With PBE, we obtain for Al$_2$PtTi (space group Fm$\bar{3}$m) (-1% [110] uniaxial strain) a mass density of 8.132 g/cm3, a mean nearest-neighbour distance of 2.690 Å, a d$_{min}$(Al–first shell) of 2.689 Å, a maximum first-shell Al–neighbour separation r$_{max}$ of 2.712 Å and an average transverse strain of 0.344 %.

Calculations on AlMnVC (space group P$\bar{6}$m2) with PBE yield a near-Fermi-level density of states (DOS, window half-width ≈ 0.4 eV) of 0.730 states/eV per atom, a spin polarisation of the electronic states near the Fermi level of 4.50 % and a max. atomic spin moment m$_s$ of 1.348 μ_B.

With PBE, we obtain for NiAs-type BiRh (space group P6$_3$/mmc) an atomic volume of 22 A^3/atom. In experiments on it, the volume is 20.55 Å³/atom (diffraction).

Calculations on ZrWGe$_2$ (space group P4/mmm) (under 5 GPa) with r²SCAN yield a mass density of 10.65 g/cm3, a mean nearest-neighbour distance of 2.716 Å and an average W-site bond length (4 nearest neighbors) of 2.654 Å.

With PBEsol, we obtain for MoVTiSi$_6$ (space group P2) an atomic volume of 13 A^3/atom.

With SevenNet-l3i5 (machine-learned potential), we obtain for NbTaCs$_2$O$_6$ (space group Pmm2) (remark: without LO-TO splitting) a highest-frequency Γ mode without LO–TO splitting of 862 cm⁻¹.

Calculations on B3 AlP with PBE+D3(BJ) yield a static dielectric constant κ of 10. In experiments on it, the static permittivity is 9.8 (300 K).

Calculations on Y3TlZnP4 (space group P-43m) (+1.6% biaxial strain in the (001) plane, other dimensions held) with PBE yield a ΔE vs. the undeformed cell of 4.249 meV atom⁻¹ and an avg. in-plane stress (+ = tension) of 1.361 GPa.

Calculations on RuSe$_2$ (space group Pa$\bar{3}$) with r²SCAN (remark: without LO-TO splitting) yield a highest-frequency Γ mode without LO–TO splitting of 276 cm⁻¹.

Calculations on Hf$_2$SrBaO$_6$ (space group P4/mmm) (+3.6% [110]/[001] shear strain) with PBEsol yield a calculated smallest direct gap of 3.632 eV.

With MACE-MPA-0+D3(BJ) (machine-learned potential), we obtain for CdTe$_2$ (space group Pa$\bar{3}$) (remark: without LO-TO splitting) a highest-frequency Γ mode without LO–TO splitting of 174 cm⁻¹.

Calculations on calcite-type TiBO$_3$ with r²SCAN yield an atomic volume of 9 A^3/atom. As measured, it has a volume of 9.42 Å³/atom (diffraction).